Simulation summary

Compound & Symmetry & Case & expt. & Functional & Remark & Result \\
\hline
Cd3Pb2SSe4 & Imm2 & - & - & optB86b-vdW & doubtful: it includes the strain energy of another functional's geometry & enthalpy of formation -0.51 eV atom⁻¹ \\
alpha-P4Ru & - & - & P4Ru (P-1): volume = 15.44 Å³/atom (diffraction) & DFT-LDA & - & V/N 15.0 Å³ per atom \\
C4Ge3Sn & P-6m2 & - & - & r2SCAN+rVV10 & - & calculated energy band gap 0.74 eV \\
AgBaP & P6_3/mmc & - & - & DFT (PBEsol) & - & C44 33.16 GPa; ν_VRH 0.247; polycrystalline P-wave velocity 4.191 km/s; isotropic aggregate V_S 2.431 km/s; θ_D^el 274.6 K \\
AlB2-type B2V & P6/mmm & [0001]–[1-100] shear strain: +3% & - & HSE06 hybrid DFT & - & D(E) averaged from about 0.2 eV below to about 0.2 eV above E_F 0.301 states/eV per atom; average Fermi velocity 6.219 10⁵ m/s; strain energy E_s 5.508 meV/atom; shearing stress 7.668 GPa \\
InAl3P3Sb & Pmm2 & on the lattice of GaAl3P3Sb & - & HSE06 hybrid DFT & - & calculated energy band gap 1.38 eV \\
HfO2Sc & P6_3/mmc & fixed ScHfN2 cell & - & DFT-LDA & - & calculated energy band gap 0.00 eV \\
Br2Cl4Rb2Sn & I4/mmm & - & - & DFT (PBEsol) & without LO-TO splitting & highest phonon wavenumber at q = 0 (without LO–TO splitting) 292 cm⁻¹ \\
Ba2GaPt3 & Pmm2 & - & - & HISS & - & calculated energy band gap 0.00 eV \\
D022 TaPt3 & I4/mmm & - & - & DFT (PBEsol) & - & enthalpy of formation -0.73 eV atom⁻¹ \\
Ge2PbSn3 & I-4m2 & - & - & DFT-LDA & - & D(E) averaged from about 0.2 eV below to about 0.2 eV above E_F 0.147 states/eV per atom \\
Cu4HfHg & F-43m & - & - & HSE06 hybrid DFT & - & bulk modulus 137 GPa \\
B27 SiTi & - & -0.5% biaxial strain parallel to (001) & - & HSE06 hybrid DFT & - & D(E) averaged from about 0.2 eV below to about 0.2 eV above E_F 0.178 states/eV per atom; strain energy E_s 0.762 meV/atom; mean in-plane stress (negative in compression) -1.789 GPa \\
AlAs4GaIn4P2 & Cm & under biaxial strain of +1.5% in the (001) plane, other dimensions fixed & - & DFT (PBEsol) & - & lowest zone-center optical phonon frequency (negative if imaginary) 44.00 cm⁻¹ \\
AsB2P & I-42d & under biaxial strain of +1.6% in the (100) plane, other dimensions fixed & - & PBE0-1/3 & - & calculated energy band gap 2.90 eV \\
GeN2OSi & P1 & -0.75% biaxial strain parallel to (001) & - & r2SCAN meta-GGA & - & V/N 12.1 Å³ per atom \\
GeHfS6Zr & P3m1 & - & - & evGW0@r2SCAN & - & calculated minimum vertical band gap 2.225 eV \\
Fe2MnPt & I4/mmm & fixed MnFe2Ni cell & - & MACE-MPA-0 (machine-learned potential) & - & lowest zone-center optical phonon frequency (negative if imaginary) 182.0 cm⁻¹ \\
AuTa & P4/nmm & fixed TaPt cell & - & SCAN & - & D(E) averaged from about 0.2 eV below to about 0.2 eV above E_F 0.896 states/eV per atom; average Fermi velocity 3.107 10⁵ m/s \\
RuRh2Al4 & Cmmm & - & - & DFT (PBEsol) & - & bulk modulus 175 GPa \\
tetragonal GeS2 & I-42d & on the lattice of SiS2 & - & HSE06 hybrid DFT & - & calculated minimum vertical band gap 3.865 eV \\
Cu2CrInO4 & C2/m & - & - & HSE06 hybrid DFT & not the ground state & calculated energy band gap 2.21 eV \\
H2InK & Cmcm & - & - & DFT (PBEsol) & doubtful: two programs disagree under PBEsol & V/N 20.9 Å³ per atom \\
Ba2GeZn & Amm2 & - & - & DFT (PBEsol) & without LO-TO splitting & highest phonon wavenumber at q = 0 (without LO–TO splitting) 161 cm⁻¹ \\